Simulation summary

Crystal	Space group	observed	Functional	Remark	Result
triclinic Ba3AgCr4(PO4)8	No. 1	-	hybrid DFT (HSE06)	the magnetic order is undecided	largest local moment 1.68 Bohr magnetons; μ0M 0.13 T; min(E_non-FM) − EFM 0.0 meV per magnetic atom
Ruddlesden-Popper Sr3Mn2O7	-	-	DFT (r2SCAN)	-	largest local moment 2.41 Bohr magnetons; μ0M 0.00 T; min(E_non-FM) − EFM -80 meV per magnetic atom
orthorhombic FeBeB	No. 62	-	DFT (r2SCAN)	-	largest local moment 2.12 Bohr magnetons; μ0M 0.00 T; spin polarization ratio at the Fermi energy (absolute value) 0.00 %; min(E_non-FM) − EFM -96 meV per magnetic atom
monoclinic Li2Ti4O7(OH)	No. 7	-	DFT (r2SCAN)	the magnetic order is undecided	largest local moment 0.45 Bohr magnetons; μ0M 0.00 T; min(E_non-FM) − EFM -13.2 meV per magnetic atom
Ba3Co10O17	R-3m	-	r2SCAN+rVV10	-	largest local moment 2.45 Bohr magnetons; μ0M 0.10 T; spin polarization ratio at the Fermi energy (absolute value) 20 %; min(E_non-FM) − EFM -50 meV per magnetic atom
CaMnRuGe2	I-4m2	-	DFT (r2SCAN)	-	largest local moment 3.37 Bohr magnetons; μ0M 0.40 T; spin polarization ratio at the Fermi energy (absolute value) 22 %; min(E_non-FM) − EFM 28 meV per magnetic atom
Sr16CuNi15O48	P-1	-	r2SCAN+U	the magnetic order is undecided	largest local moment 0.42 Bohr magnetons; μ0M 0.01 T; min(E_non-FM) − EFM 0.0 meV per magnetic atom
orthorhombic Ti6ZnGa	No. 25	-	DFT (r2SCAN)	-	largest local moment 0.69 Bohr magnetons; μ0M 0.00 T; spin polarization ratio at the Fermi energy (absolute value) 0.00 %; min(E_non-FM) − EFM -15 meV per magnetic atom
hexagonal Sc2Co12Ge7	No. 174	-	DFT (r2SCAN)	-	largest local moment 1.52 Bohr magnetons; μ0M 0.00 T; spin polarization ratio at the Fermi energy (absolute value) 0.00 %; min(E_non-FM) − EFM -14 meV per magnetic atom
monoclinic ScMoO2	No. 13	-	r2SCAN+rVV10	-	largest local moment 1.55 Bohr magnetons; μ0M 0.00 T; spin polarization ratio at the Fermi energy (absolute value) 0.00 %; min(E_non-FM) − EFM -268 meV per magnetic atom
triclinic Bi8In3Nb4MoO28	No. 1	-	DFT (r2SCAN)	the magnetic order is undecided	largest local moment 1.50 Bohr magnetons; μ0M 0.06 T; min(E_non-FM) − EFM 0.0 meV per magnetic atom
monoclinic LiFeGe2O6	No. 15	LiFeGe2O6 (P21/c): ordered moment 4.48 μB (for Fe, at 1.5 K, by neutron diffraction)	r2SCAN+U	-	largest local moment 3.98 Bohr magnetons; μ0M 0.00 T; min(E_non-FM) − EFM -10 meV per magnetic atom
RbUO3	Pm-3m	ordered moment 0.2 μB (for U, low-temperature neutron powder diffraction)	DFT (r2SCAN)	-	largest local moment 0.93 Bohr magnetons; μ0M 0.00 T; min(E_non-FM) − EFM -15 meV per magnetic atom
monoclinic Ca8Mg8(AsO4)7(SeO4)F8	No. 5	-	r2SCANh	the magnetic order is undecided	largest local moment 0.30 Bohr magnetons; μ0M 0.02 T
Gadox (GOS)	-	ordered moment 6.78 μB (powder, for Gd, 1.8 K, magnetisation plateau above 12 T)	DFT (r2SCAN)	-	largest local moment 6.86 Bohr magnetons; μ0M 0.00 T; min(E_non-FM) − EFM -6 meV per magnetic atom
D019 Mn3Ga	P63/mmc	ordered moment 2.4 μB (D0_19, for Mn); Mn3Ga (D0_19, P63/mmc): saturation magnetisation 0.0591 T (300 K, sputtered film on Ru (0001))	DFT (r2SCAN)	-	largest local moment 3.76 Bohr magnetons; μ0M 0.77 T; spin polarization ratio at the Fermi energy (absolute value) 5 %; min(E_non-FM) − EFM -94 meV per magnetic atom